{"formula": "TiBO3", "sg": "R-3c", "case": "on the lattice of LuBO3", "xc": "AM05", "N(E) within ~0.2 eV of EF [states/eV per atom]": 0.851, "spin polarization P close to the Fermi level [%]": 100, "max. atomic spin moment ms [Bohr magnetons]": 0.990}
{"formula": "Ta2Ge", "sg": "P-3m1", "xc": "WC", "N(E) within ~0.2 eV of EF [states/eV per atom]": 0.447, "avg. Fermi velocity vF [10⁵ m/s]": 3.853}
{"formula": "TaNbN2", "sg": "P-6m2", "case": "+1.5% uniaxial strain along [11-20]", "xc": "DFT-LDA", "N(E) within ~0.2 eV of EF [states/eV per atom]": 0.084, "energy difference ΔE with respect to the unstrained lattice [meV/atom]": 3.734, "stress along the uniaxial loading direction (positive for tension) [GPa]": 7.829}
{"formula": "ZnSiN2", "sg": "P-6m2", "xc": "DFT-LDA", "N(E) within ~0.2 eV of EF [states/eV per atom]": 0.272, "avg. Fermi velocity vF [10⁵ m/s]": 5.062}
{"formula": "epsilon-Fe", "xc": "AM05", "remark": "doubtful", "N(E) within ~0.2 eV of EF [states/eV per atom]": 1.247, "avg. Fermi velocity vF [10⁵ m/s]": 3.630}
{"formula": "ε-Cu3Sn", "sg": "Pmmn", "case": "+3.6% biaxial strain in the (001) plane", "xc": "PBE+D3(BJ)", "N(E) within ~0.2 eV of EF [states/eV per atom]": 0.252}
{"formula": "Sr2PdWO6", "sg": "Fm-3m", "case": "on the lattice of Sr2NiWO6", "xc": "GGA-PBEsol", "N(E) within ~0.2 eV of EF [states/eV per atom]": 0.271}
{"formula": "RbCeOSe", "sg": "Pmm2", "case": "+3.6% biaxial strain in the (001) plane", "xc": "PBE+D3(BJ)", "N(E) within ~0.2 eV of EF [states/eV per atom]": 1.353, "avg. Fermi velocity vF [10⁵ m/s]": 0.460, "spin polarization P close to the Fermi level [%]": 96.32, "max. atomic spin moment ms [Bohr magnetons]": 0.856}
{"formula": "L10 NiFe", "sg": "P4/mmm", "xc": "GGA-PBE", "N(E) within ~0.2 eV of EF [states/eV per atom]": 0.623, "avg. Fermi velocity vF [10⁵ m/s]": 4.678, "spin polarization P close to the Fermi level [%]": -29.17, "max. atomic spin moment ms [Bohr magnetons]": 2.540, "expt.": "NiFe (alloy, Fm-3m): ordered moment = 2.6 μB (for Fe, neutron diffuse scattering)"}
{"formula": "Mo3Ir", "sg": "Pmm2", "xc": "GGA-PBE", "N(E) within ~0.2 eV of EF [states/eV per atom]": 1.060}
{"formula": "TiTaRu2", "sg": "Fm-3m", "xc": "GGA-PBEsol", "remark": "doubtful", "N(E) within ~0.2 eV of EF [states/eV per atom]": 0.827}
{"formula": "WGeSn", "sg": "C2/m", "xc": "r2SCAN meta-GGA", "N(E) within ~0.2 eV of EF [states/eV per atom]": 0.254}
{"formula": "fcc Pd", "case": "-2% biaxial strain in the (001) plane", "xc": "DFT-LDA", "N(E) within ~0.2 eV of EF [states/eV per atom]": 2.006, "avg. Fermi velocity vF [10⁵ m/s]": 3.144, "energy difference ΔE with respect to the unstrained lattice [meV/atom]": 6.196, "half-trace of the in-plane stress tensor (compression negative) [GPa]": -3.950}
{"formula": "TiNbCSi", "sg": "R3m", "xc": "LAK", "N(E) within ~0.2 eV of EF [states/eV per atom]": 0.526, "avg. Fermi velocity vF [10⁵ m/s]": 4.742}
{"formula": "ScBiFe2O6", "sg": "R3", "xc": "GGA-PBEsol", "N(E) within ~0.2 eV of EF [states/eV per atom]": 0.510, "spin polarization P close to the Fermi level [%]": -99.84, "max. atomic spin moment ms [Bohr magnetons]": 3.536}
{"formula": "alpha-MnTe", "case": "-1% uniaxial strain along [1-100]", "xc": "GGA-PBE", "remark": "doubtful", "N(E) within ~0.2 eV of EF [states/eV per atom]": 0.170}
{"formula": "TaWS2Se2", "case": "sheet", "xc": "GGA-PBEsol", "N(E) within ~0.2 eV of EF [states/eV per atom]": 0.488}
{"formula": "BaPd2Sb2", "sg": "P4/mmm", "case": "on the lattice of BaPd2As2", "xc": "GGA-PBEsol", "N(E) within ~0.2 eV of EF [states/eV per atom]": 0.269}
{"formula": "L12 TaIr3", "sg": "Pm-3m", "xc": "WC", "N(E) within ~0.2 eV of EF [states/eV per atom]": 0.378, "avg. Fermi velocity vF [10⁵ m/s]": 5.895}
{"formula": "WS2", "case": "ultrathin sheet, +6% uniaxial strain along a shortest lattice vector, other dimensions held", "xc": "rSCAN", "N(E) within ~0.2 eV of EF [states/eV per atom]": 0.334}
{"formula": "SnCdTe2", "sg": "P4/mmm", "xc": "GGA-PBEsol", "N(E) within ~0.2 eV of EF [states/eV per atom]": 0.239, "avg. Fermi velocity vF [10⁵ m/s]": 6.558}
{"formula": "MnP-type IrSi", "sg": "Pnma", "xc": "MS2", "N(E) within ~0.2 eV of EF [states/eV per atom]": 0.381}
{"formula": "GaB3As2Sb2", "sg": "P3m1", "case": "at 12 GPa", "xc": "PBE+D3(BJ)", "N(E) within ~0.2 eV of EF [states/eV per atom]": 0.084}
{"formula": "AuIn2Sn2", "sg": "C2/c", "case": "+3.6% uniaxial strain along [001]", "xc": "GGA-PBE", "N(E) within ~0.2 eV of EF [states/eV per atom]": 0.495, "stress along the uniaxial loading direction (positive for tension) [GPa]": 1.301}